First-principles data

We ran r²SCAN+rVV10 on Bi2SnSe4 (R3m) and found that its atomic volume is 29.6 Å3/atom.

We ran r2SCAN on Ba2Ge (I4/mcm) and found that its atomic volume is 42.5 Å3/atom. In experiments on Ba2Ge (Pnma), the volume is 38.42 Å³/atom (diffraction).

We ran G0W0 with the Bethe-Salpeter equation (from r²SCAN) on H3AsO3 (R-3) and found that its lowest direct exciton energy (G0W0+BSE) is 5.91 eV and its theoretical excitonic binding energy entering the optical bandgap is 1.21 eV.

When K2TeSe4 (C2/m) is calculated with r²SCAN+rVV10, the atomic volume is 29.6 Å3/atom.

When LiHf2N3 (Cmce) is calculated with HSE06, the E_f is -1.49 eV atom⁻¹.

We ran r²SCAN+rVV10 on RaCuP (P63/mmc) and found that its E_f is -0.76 eV atom⁻¹.

We ran r2SCAN on Ni3Sb (I4/mmm) and found that its E_f is -0.11 eV atom⁻¹. Experiment gives Ni3Sb (δ, Pmmn) a formation enthalpy of -75.3 kJ/mol.

When ZrRuSi (P-62m) is calculated with PBEsol, the E_f is -0.98 eV atom⁻¹.

We ran r2SCAN on TlGeBrCl2 (Cm) and found that its high-frequency dielectric constant ε∞ is 5.12.

We ran r2SCAN on CaY4Ge3 (P-31m) and found that its magnetization M is 0.00 Bohr magnetons per atom.

We ran Boltzmann equation in r²SCAN on Cu2AlBS4 (I-42m) (temperature: 300) and found that its Tr(κL)/3 (r2SCAN, T = 300 K) is 8.9 W m⁻¹ K⁻¹, its lowest directional κL at 300 K (r2SCAN, phonon BTE) is 7.57 W m⁻¹ K⁻¹, its lattice thermal conductivity anisotropy ratio κ_max/κ_min at 300 K (BTE, r2SCAN) is 1.27, its mean relative phonon linewidth at 300 K (BTE, r2SCAN) is 1.8 % and its fractional contribution of intermode tunnelling to κph at T = 300 K from the phonon Boltzmann equation in r2SCAN is 2 %.

We ran r2SCAN on CaPtP (P-6m2) and found that its theoretical energy gap is 0.00 eV.

We ran derived from VASP (r²SCAN) and from harmonic phonons (PBEsol) on TaBe2B2 (I4/mmm) and found that its harmonic volumetric lattice heat capacity CV/V at 298 K (PBEsol) is 3.09 MJ/(m³·K).

When LaYSiI2 (C2/m) is calculated with r²SCAN+rVV10, the E_f is -1.29 eV atom⁻¹.

We ran r²SCAN+rVV10 on SnAs (Pm-3m) and found that its atomic volume is 22.3 Å3/atom.

We ran r2SCAN on KNaGa2Al2 (P4mm) and found that its atomic volume is 24.6 Å3/atom.